Simulation summary

tetragonal NiSr₂O₄ (I4/mmm) (spins ferromagnetic) was studied in DFT-LDA, where its D(E) averaged from about 0.4 eV below to about 0.4 eV above EF equals 0.990 states/eV per atom, its DOS spin polarization near EF equals -17.49 % and its maximum local spin moment equals 0.219 μB. Within PET-OMat-S (machine-learned potential), CaNbVO6 (Cm) (+3% shear strain between [010] and [100]) is found to have a strain energy per atom of 1.754 meV/atom and a shearing stress of 1.379 GPa. Within r2SCAN meta-GGA, Sc2Au4Cd3 (P-3m1) is found to have a compression modulus of 101 GPa. Within DFT (PBEsol), rhombohedral Ti₃La₄O₁₂ (R3̄) is found to have a cell volume per atom of 12 Å^3/atom. As measured, it has a volume of 12.33 Å³/atom (diffraction). trigonal Zr₅SSe₄Te₅ (P3m1) was studied in rev-vdW-DF2, where its cell volume per atom equals 27 Å^3/atom. monoclinic In₃Al₃Ga₄P₄Sb₆ (Cm) (at 3 GPa) was studied in HSE06 hybrid DFT, where its theoretical direct band gap equals 0.766 eV. tetragonal Sc₂Sr₃O₆ (I4/mmm) (+4.5% shear strain between [100] and [001]) was studied in DFT (PBEsol), where its hole effective mass mh* harmonically averaged over directions equals 1.259 mₑ, its strain energy per atom equals 4.471 meV/atom and its shearing stress equals 2.154 GPa. Within r2SCAN+rVV10, tetragonal Pb₂SSe (P4mm) is found to have a cell volume per atom of 28 Å^3/atom. Within mBEEF, tetragonal ZnPtHfMg (P4₂/mmc) (+1.2% biaxial strain in the (001) plane) is found to have a cell volume per atom of 17 Å^3/atom. Within HSE12, tetragonal Al₃PtCo₂ (P4/mmm) is found to have a theoretical bandgap energy of 0.0 eV. tetragonal AuYBa₂O₆ (P4/mmm) (P4/mmm order with 33% unlike pairs) was studied in DFT-LDA (remark: doubtful: it includes the strain energy of another functional's geometry), where its total energy with respect to the Fm3̄m-ordered phase equals 158.9 meV/atom. Within rVV10, orthorhombic C₆H₆ (benzene) (Pbca) (+1.5% biaxial strain in the (010) plane) is found to have a cell volume per atom of 9 Å^3/atom. Experiment gives unstrained C6H6 (Pbca) a volume of 10.30 Å³/atom (150 K, diffraction). Within HSE06 hybrid DFT, trigonal LuYN₂ (P3̄m1) (-1.2% biaxial strain in the (0001) plane) is found to have a cell volume per atom of 14 Å^3/atom. Nb5W4 (I4/mmm) (-1.5% biaxial strain in the (001) plane) was studied in LAK, where its D(E) averaged from about 0.2 eV below to about 0.2 eV above EF equals 0.752 states/eV per atom. Within r2SCAN+D3(BJ), trigonal Lu₂CCl₂ (P3̄m1) (on the lattice of Sc2CCl2) is found to have a compression modulus of 84 GPa. Within PET-OMat-S (machine-learned potential), NaSbTe2 (P1) (P1 order with 58% unlike pairs) is found to have a formation enthalpy of -0.4 eV atom⁻¹.